| Formula | Symmetry | Case | measured | Theory | Remark | Result |
|---|---|---|---|---|---|---|
| monoclinic Mg4NiO5 | C2/m, monoclinic | spins 120° spiral | - | HSE06 | - | calculated band gap 5.4 eV |
| monoclinic RuSi4Zr4 | C2/m, monoclinic | - | - | TM | - | average DOS within approximately ±0.2 eV of the Fermi level 0.468 states/eV per atom |
| tetragonal Fe6N2NiPt | P4/mmm, tetragonal | P4/mmm order with 33% unlike pairs | - | PBEsol+DMFT | - | maximum long-time d-shell magnetic moment in the paramagnetic phase 2.124 Bohr magnetons; maximum equal-time d-shell moment 2.546 Bohr magnetons; quasiparticle mass renormalization 4.298 |
| Mg2CdSn3O6 | Cm | - | - | HSE06+D3 | - | shortest bond length from Sn to its first coordination sphere 2.087 Å; maximum first-shell Sn–neighbour separation r_max 2.195 Å |
| tetragonal AgCu2SbSe4 | I-42m, tetragonal | - | - | SevenNet-l3i5 (machine-learned potential) | without LO-TO splitting | ω_max(Γ) 197 cm-1 |
| trigonal C4HfSi2Zr | P3m1, trigonal | +3% biaxial strain in the (0001) plane | - | r2SCAN | - | (0001) out-of-plane strain -1.806 % |
| NiCuO6 | R-3 | - | - | r2SCAN | - | atomic volume 9 Å3/atom |
| tetragonal AgAlGeO4 | I-4, tetragonal | +2.4% biaxial strain in the (001) plane | - | r2SCAN | - | energy difference ΔE with respect to the unstrained lattice 4.109 meV/atom; ⟨σ∥⟩ (tension positive) 1.976 GPa |
| chalcopyrite copper gallium telluride | - | +0.5% uniaxial strain along [110] | - | GLLB-SC | - | effective mass of electrons 0.07 m_e |
| Bi2S3 | Pccn | +0.8% biaxial strain in the (001) plane | Bi2S3 (Pnma): electron mass = 0.76 m_e (polycrystal, 3.4e+19 carriers per cm³, 295 K) | r2SCAN | doubtful | effective mass of electrons 0.36 m_e |
| orthorhombic barium disilicide | - | at 6 GPa | - | r2SCAN | - | maximum first-shell Ba–neighbour separation r_max 3.558 Å; relative change in volume ΔV/V0 -12.59 % |
| wolframite-type iron(III) niobate | - | +2% biaxial strain in the (001) plane, other dimensions held | - | r2SCAN | - | mean distance to the closest neighbouring atom 1.935 Å; shortest bond length from Nb to its first coordination sphere 1.894 Å; maximum first-shell Nb–neighbour separation r_max 2.211 Å |
| hexagonal La3MnSb5 | P63/mcm, hexagonal | - | - | PBEsol | - | E_form -0.8 eV/atom |
| hexagonal LaNi2Pd3 | P6/mmm, hexagonal | - | - | MACE-MPA-0 (machine-learned potential) | - | Hill shear modulus 50.94 GPa; Hill-averaged Young's modulus 133.7 GPa; C11 170.9 GPa; C12 85.81 GPa; C13 85.02 GPa; C33 226.5 GPa |
| α-Bi2O5Se | Aem2, orthorhombic | +3.6% shear strain between [001] and [100] | - | r²SCAN+D3(BJ) | - | mean distance to the closest neighbouring atom 1.928 Å; shortest bond length from O to its first coordination sphere 1.695 Å; maximum first-shell O–neighbour separation r_max 2.451 Å |
| trigonal GaInP2 | P3m1, trigonal | - | - | vdW-DF2 | - | E_form -0.3 eV/atom |
| MoBr4 | C2/m | - | - | r²SCAN+rVV10 | - | magnetization M 0.2 μ_B/atom |
| MgCo2B2 | I4/mmm | - | - | LDA | - | E_form -0.4 eV/atom |
| tetragonal Ge7Si | P-4m2, tetragonal | -3% uniaxial strain along [001] | - | GFN1-xTB (tight binding) | - | atomic volume 24 Å3/atom |
| tetragonal HgMn4O5 | I4/m, tetragonal | - | - | HSE06 | - | calculated band gap 0.0 eV |
| monoclinic BaBi4CaSr2Zn2 | Cm, monoclinic | +1.5% biaxial strain in the (001) plane | - | r2SCAN | - | atomic volume 35 Å3/atom |
| SrIrNi | Imma | +1.6% uniaxial strain along [100] | - | HSE12s+SOC | - | calculated band gap 0.0 eV |
| cubic CdHfPd2 | Fm-3m, cubic | - | - | LDA | - | atomic volume 16 Å3/atom |
| rhombohedral Hg2STe | R3m, rhombohedral | - | - | rev-vdW-DF2 | - | calculated band gap 0.0 eV |